{"compound": "AgCl₅Li₄", "space_group": "R3m", "system": "on the lattice of Li4AgBr5", "method": "r2SCAN", "total (electronic + ionic) dielectric constant": 6.9}
{"compound": "Ca₂O₇V₂", "space_group": "C2/m", "method": "r²SCAN+D3(BJ)", "total (electronic + ionic) dielectric constant": 8.9}
{"compound": "Ru₂TaV₃", "space_group": "P4/mmm", "method": "PBEsol", "remark": "without LO-TO splitting", "highest phonon wavenumber at q = 0 (without LO–TO splitting) [cm-1]": 289}
{"compound": "Bi₂S₂Se", "space_group": "R3m", "method": "MACE-MPA-0+D3(BJ) (machine-learned potential)", "elastic stiffness c44 [GPa]": 20.85, "polycrystalline Poisson's ratio ν (Hill average)": 0.303}
{"compound": "AlAs₃Ga₄Sb₂", "space_group": "R3m", "method": "PBEsol", "compression modulus [GPa]": 60}
{"compound": "Ca₂SiSr", "space_group": "P4/mmm", "system": "on the lattice of SrCa2Ga", "method": "OFR2", "DOS near E_F (about ±0.2 eV) [states/eV per atom]": 0.856, "average Fermi velocity [10⁵ m/s]": 3.784}
{"compound": "GaNiPd", "space_group": "P4/nmm", "method": "PET-OMat-S (machine-learned potential)", "shear modulus (VRH average) [GPa]": 36.49, "Young's modulus (Voigt–Reuss–Hill average) [GPa]": 101.2, "elastic stiffness c11 [GPa]": 169.6, "elastic stiffness c12 [GPa]": 144.7, "elastic stiffness c13 [GPa]": 122.5, "elastic stiffness c33 [GPa]": 221.9}
{"compound": "Cr3Si-type PtTi₃", "system": "-2% biaxial strain in the (111) plane", "method": "PBEsol", "volume per atom [A^3/atom]": 15.2, "experimental value": "unstrained PtTi3 (Pm-3n): volume 15.91 Å³/atom (diffraction)"}
{"compound": "Ba3SiO5", "space_group": "P-43m", "method": "PBEsol", "lowest optical phonon frequency at Γ (imaginary shown as negative) [cm-1]": 43.08, "⟨ε_∞⟩": 3.604, "n_avg (long-wavelength limit, mean over directions)": 1.899, "birefringence Δn (n_e − n_o)": 0.000}
{"compound": "AgCaGaLa", "space_group": "F4̄3m", "system": "on the lattice of CaLaCuGa", "method": "WC", "DOS near E_F (about ±0.2 eV) [states/eV per atom]": 0.667, "average Fermi velocity [10⁵ m/s]": 4.453}
{"compound": "Hf₂SSe₇Ti₂", "space_group": "P3m1", "system": "+2% biaxial strain in the (0001) plane", "method": "vdW-DF2", "half-trace of the in-plane stress tensor (compression negative) [GPa]": 2.156, "ΔE vs. the undeformed cell [meV atom⁻¹]": 7.745}
{"compound": "Cd₃Mg₂S₆Zn", "space_group": "P4̄m2", "method": "PBEsol", "m_e* [mₑ]": 0.18}
{"compound": "B₃InP₂Sb₂", "space_group": "C2", "method": "HSE06", "computed direct gap E_g,dir [eV]": 0.559, "direction-averaged hole mass m_h (harmonic mean) [mₑ]": 0.221}
{"compound": "HgAl2", "space_group": "Fm-3m", "system": "on the lattice of AuAl2", "method": "HSE12+SOC", "computed band gap [eV]": 0.00}
{"compound": "MgSe₄Zn₃", "space_group": "R3m", "system": "on the lattice of CdZn3Se4", "method": "PET-OMat-S (machine-learned potential)", "lowest optical phonon frequency at Γ (imaginary shown as negative) [cm-1]": 40.69}
{"compound": "BrIIn₂Te₂", "space_group": "Cm", "method": "PET-OMat-S+D3(BJ) (machine-learned potential)", "compression modulus [GPa]": 13}